Computed values

formula  symmetry  system  theory  remark  magnetic moment per atom [Bohr magnetons per atom]  experiment
MnMoO4  P2/c  (001) surface, 4.7 Å film  r2SCAN meta-GGA  not the ground state  0.67  -
CoFe  Amm2  (010) surface, 4.0 Å film  GGA-PBE  -  2.25  -
monoclinic Ni₂PtFe₃  C2/m  -  GGA-PBE  -  1.62  -
bcc Fe  Im-3m  -  DFT-LDA  -  2.06  saturation moment per atom 2.22 μB (magnetization)